Computed values

Ce2YO3 [P-3m1] was studied in SevenNet-0 (machine-learned potential), where its lowest optical phonon at the zone centre (negative if imaginary) equals 97.33 cm⁻¹.
Within PET-OMat-S (machine-learned potential), PdNiGeSi [Pm, #6] is found to have a shear modulus (Hill average) of 48.29 GPa and a Young's modulus (Hill average) of 129.5 GPa.
Within HSE06@PBE, alpha-silicon nitride (strained +4.5% in shear between [11̄00] and [0001]) is found to have a calculated smallest direct gap of 6.040 eV. Experiment gives unstrained Si3N4 (P31c) an optical gap of 5.6 eV (powder, diffuse reflectance edge).
ordered Ga₀.₂₅Sc₀.₇₅N [P4̄3m, #215] was studied in PBE, where its energy of formation equals -1.25 eV/atom.
YCd3 [Fm-3m] was studied in PET-OMat-S (machine-learned potential), where its volume equals 23.3 Å³/atom. When it is measured, the volume is 25.45 Å³/atom (diffraction).
Within PET-OMat-S (machine-learned potential), In5NP3As [Imm2] is found to have an elastic Debye temperature of 286.7 K.
Within PBEsol, Mn₂PtNi₅ intermetallic [Cmmm, #65] (-1% uniaxial deformation along [100]) is found to have a density of states within about 0.2 eV of the Fermi level of 1.045 states/eV per atom, a spin polarisation near the Fermi level of 11.29 %, a largest spin moment on one atom of 3.158 μB, an energy relative to the unstrained cell of 0.621 meV/atom and a uniaxial stress, positive in tension of -1.649 GPa.
Within r²SCANh, Al₂NP [P6̄m2, #187] is found to have a calculated band gap of 1.40 eV.
the tin lead silicide Sn₆PbSi₃ [Cm, #8] (-1.5% uniaxial deformation along [100]) was studied in SevenNet-l3i5 (machine-learned potential), where its energy relative to the unstrained cell equals 1.029 meV/atom and its uniaxial stress, positive in tension equals -0.689 GPa.
Within PBE+D3, ordered InP₀.₇₅As₀.₂₅ [P3m1, #156] is found to have a mean electron mass of 0.04 m_e.
lead scandium niobate [P4/mmm, #123] was studied in r²SCAN+rVV10 (remark: doubtful), where its hole mass (harmonic mean over directions) equals 0.492 m_e.
ZrSi3C2Ge2 [Cmm2] (at 5 GPa) was studied in r²SCAN+rVV10, where its density of states within about 0.2 eV of the Fermi level equals 0.208 states/eV per atom.